Task: estimate the DFT-LDA result for hexagonal close-packed yttrium.
Answer: near-Fermi-level density of states (DOS, window half-width ≈ 0.2 eV) 1.952 states/eV per atom

Q: What does DFT (PBE) give for RuAl (space group P3m1) (on the lattice of AgAl)?
A: The near-Fermi-level density of states (DOS, window half-width ≈ 0.2 eV) is 0.751 states/eV per atom and the ⟨v_F⟩ is 2.883 10⁵ m/s.

Task: estimate the DFT (PBEsol) result for MoPt2-type VPt2 (space group Immm).
Answer: near-Fermi-level density of states (DOS, window half-width ≈ 0.2 eV) 0.680 states/eV per atom, ⟨v_F⟩ 4.671 10⁵ m/s, Hill-averaged shear modulus G_H 133.3 GPa, isotropic Young's modulus in the Voigt–Reuss–Hill (VRH) scheme 345.1 GPa, Poisson's ratio from the Hill-averaged bulk and shear moduli 0.295 and isotropic aggregate V_P 5.154 km s⁻¹

Q: What does DFT (PBE) give for rock-salt scandium monophosphide?
A: The near-Fermi-level density of states (DOS, window half-width ≈ 0.2 eV) is 0.128 states/eV per atom, the intraband plasma frequency ω_p (isotropic average) is 3.006 eV and the directionally averaged resistivity–mean free path product is 39.40 10⁻¹⁶ Ω m².

Q: What does WC give for breithauptite (nickel monoantimonide) (uniaxial strain ∥ [0001]: -3%)?
A: The near-Fermi-level density of states (DOS, window half-width ≈ 0.2 eV) is 0.543 states/eV per atom and the ⟨v_F⟩ is 5.881 10⁵ m/s.

Q: What does DFT-LDA give for cubic Li2PtGa (space group F-43m)?
A: The near-Fermi-level density of states (DOS, window half-width ≈ 0.2 eV) is 0.327 states/eV per atom and the ⟨v_F⟩ is 8.896 10⁵ m/s.

Task: estimate the DFT (PBE) result for tetragonal MoCu (space group P4/mmm).
Answer: near-Fermi-level density of states (DOS, window half-width ≈ 0.2 eV) 0.721 states/eV per atom and ⟨v_F⟩ 5.550 10⁵ m/s

Task: estimate the DFT (PBEsol) result for MoSiC2 (space group R3m).
Answer: near-Fermi-level density of states (DOS, window half-width ≈ 0.2 eV) 0.395 states/eV per atom, ⟨v_F⟩ 3.140 10⁵ m/s, Hill-averaged shear modulus G_H 99.18 GPa, isotropic Young's modulus in the Voigt–Reuss–Hill (VRH) scheme 259.2 GPa, elastic stiffness constant C11 389.8 GPa and elastic stiffness constant C12 156.4 GPa

In experiments on unstrained Ta (Im-3m), the plasma energy is 7.2 eV (295 K, Drude fit).
Q: What does DFT (PBEsol) give for Ta (space group Im-3m) (+1% biaxial strain in the (001) plane, other dimensions held)?
A: The near-Fermi-level density of states (DOS, window half-width ≈ 0.2 eV) is 1.332 states/eV per atom, the ⟨v_F⟩ is 5.998 10⁵ m/s, the intraband plasma frequency ω_p (isotropic average) is 8.895 eV, the ħω_p,ab is 8.858 eV, the Drude ħω_p (c-axis component) is 8.967 eV and the directionally averaged resistivity–mean free path product is 4.224 10⁻¹⁶ Ω m².

Task: estimate the DFT (PBEsol) result for rock-salt zirconium(IV) carbide (space group Fm-3m) (+1.12% shear deformation between [110] and [001]).
Answer: near-Fermi-level density of states (DOS, window half-width ≈ 0.2 eV) 0.153 states/eV per atom, ⟨v_F⟩ 5.493 10⁵ m/s, intraband plasma frequency ω_p (isotropic average) 3.197 eV, directionally averaged resistivity–mean free path product 30.54 10⁻¹⁶ Ω m², E_strained − E_unstrained 0.772 meV atom⁻¹ and shearing stress 1.759 GPa

Q: What does DFT-LDA give for D022 vanadium trialuminide (space group I4/mmm) (uniaxial strain ∥ [110]: +3%) (remark: doubtful)?
A: The near-Fermi-level density of states (DOS, window half-width ≈ 0.2 eV) is 0.204 states/eV per atom.

Q: What does DFT (PBEsol) give for HfTi3N4 (space group Cmmm)?
A: The near-Fermi-level density of states (DOS, window half-width ≈ 0.2 eV) is 0.419 states/eV per atom.

Q: What does LDA (VWN) give for β-MoB (space group Cmcm)?
A: The near-Fermi-level density of states (DOS, window half-width ≈ 0.2 eV) is 0.452 states/eV per atom and the ⟨v_F⟩ is 5.736 10⁵ m/s.

Task: estimate the r2SCAN meta-GGA result for full-Heusler LiPd2Ge (uniaxial strain ∥ [001]: -3%).
Answer: near-Fermi-level density of states (DOS, window half-width ≈ 0.2 eV) 0.432 states/eV per atom, ⟨v_F⟩ 7.286 10⁵ m/s, intraband plasma frequency ω_p (isotropic average) 7.267 eV, ħω_p,ab 7.604 eV, Drude ħω_p (c-axis component) 6.541 eV and directionally averaged resistivity–mean free path product 7.840 10⁻¹⁶ Ω m²

Q: What does PBEsol+SOC give for fluorite-type PtAl2 (space group Fm-3m)?
A: The near-Fermi-level density of states (DOS, window half-width ≈ 0.2 eV) is 0.390 states/eV per atom and the ⟨v_F⟩ is 9.536 10⁵ m/s.

Q: What does DFT (PBEsol) give for trigonal Pt2Ga3 (space group P-3m1)?
A: The near-Fermi-level density of states (DOS, window half-width ≈ 0.2 eV) is 0.228 states/eV per atom, the intraband plasma frequency ω_p (isotropic average) is 5.152 eV, the ħω_p,ab is 5.643 eV, the Drude ħω_p (c-axis component) is 3.993 eV, the directionally averaged resistivity–mean free path product is 16.95 10⁻¹⁶ Ω m² and the ρλ figure of merit for basal-plane transport is 14.52 10⁻¹⁶ Ω m².

Task: estimate the r2SCAN meta-GGA result for Heusler NbRu2Al (external pressure of 3 GPa).
Answer: near-Fermi-level density of states (DOS, window half-width ≈ 0.2 eV) 0.045 states/eV per atom

Task: estimate the WC result for tetragonal TaRuRhAl (space group P4mm).
Answer: near-Fermi-level density of states (DOS, window half-width ≈ 0.2 eV) 0.594 states/eV per atom and ⟨v_F⟩ 4.346 10⁵ m/s

Q: What does WC give for Ta3InC (space group Pm-3m)?
A: The near-Fermi-level density of states (DOS, window half-width ≈ 0.2 eV) is 1.351 states/eV per atom.

Task: estimate the DFT (PBEsol) result for L12 ZrIr3 (space group Pm-3m) (+1.5% biaxial strain in the (001) plane).
Answer: near-Fermi-level density of states (DOS, window half-width ≈ 0.2 eV) 0.675 states/eV per atom, ⟨v_F⟩ 5.270 10⁵ m/s, intraband plasma frequency ω_p (isotropic average) 6.210 eV, ħω_p,ab 6.120 eV, Drude ħω_p (c-axis component) 6.385 eV and directionally averaged resistivity–mean free path product 7.781 10⁻¹⁶ Ω m²

Q: What does DFT (PBEsol) give for D019 Ti3In (remark: doubtful)?
A: The near-Fermi-level density of states (DOS, window half-width ≈ 0.2 eV) is 0.867 states/eV per atom.

Task: estimate the DFT (PBE) result for cubic SbB3N4 (space group P-43m).
Answer: near-Fermi-level density of states (DOS, window half-width ≈ 0.2 eV) 0.372 states/eV per atom

Q: What does r2SCAN meta-GGA give for B2 W0.5Mo0.5?
A: The near-Fermi-level density of states (DOS, window half-width ≈ 0.2 eV) is 0.485 states/eV per atom.

Q: What does DFT (PBE) give for Ni2AgGe (space group Fm-3m)?
A: The near-Fermi-level density of states (DOS, window half-width ≈ 0.2 eV) is 0.580 states/eV per atom and the ⟨v_F⟩ is 5.662 10⁵ m/s.

Q: What does revPBE give for hexagonal ScAuGe (space group P6_3mc) (remark: doubtful)?
A: The near-Fermi-level density of states (DOS, window half-width ≈ 0.2 eV) is 0.178 states/eV per atom.

Q: What does DFT (PBEsol) give for CrB-type calcium monosilicide ((001) in-plane biaxial strain of -0.8%)?
A: The near-Fermi-level density of states (DOS, window half-width ≈ 0.2 eV) is 0.456 states/eV per atom, the ⟨v_F⟩ is 3.728 10⁵ m/s, the intraband plasma frequency ω_p (isotropic average) is 2.971 eV, the directionally averaged resistivity–mean free path product is 25.07 10⁻¹⁶ Ω m², the E_strained − E_unstrained is 1.100 meV atom⁻¹ and the mean in-plane stress σ_∥ (positive = tensile) is -0.976 GPa.

Q: What does DFT (PBE) give for tetragonal MoTaW2 (space group P4/mmm) (constrained to the TiTaW2 lattice)?
A: The near-Fermi-level density of states (DOS, window half-width ≈ 0.2 eV) is 0.376 states/eV per atom and the ⟨v_F⟩ is 7.904 10⁵ m/s.

Q: What does LDA+SOC give for TaW2 (space group P-3m1)?
A: The near-Fermi-level density of states (DOS, window half-width ≈ 0.2 eV) is 0.414 states/eV per atom and the ⟨v_F⟩ is 7.681 10⁵ m/s.

Q: What does SCAN give for cubic tantalum(II) oxide (TaO) (space group Pm-3m)?
A: The near-Fermi-level density of states (DOS, window half-width ≈ 0.2 eV) is 0.261 states/eV per atom.

Task: estimate the DFT (PBEsol) result for hexagonal Li2Sn (space group P6_3/mmc).
Answer: near-Fermi-level density of states (DOS, window half-width ≈ 0.2 eV) 0.290 states/eV per atom

Task: estimate the optB88-vdW result for MgAu (space group Pm-3m) (on the lattice of MgPd).
Answer: near-Fermi-level density of states (DOS, window half-width ≈ 0.2 eV) 0.249 states/eV per atom and ⟨v_F⟩ 13.60 10⁵ m/s

Q: What does r2SCAN+rVV10 give for cubic YCd (space group Pm-3m)?
A: The near-Fermi-level density of states (DOS, window half-width ≈ 0.2 eV) is 0.855 states/eV per atom and the ⟨v_F⟩ is 4.265 10⁵ m/s.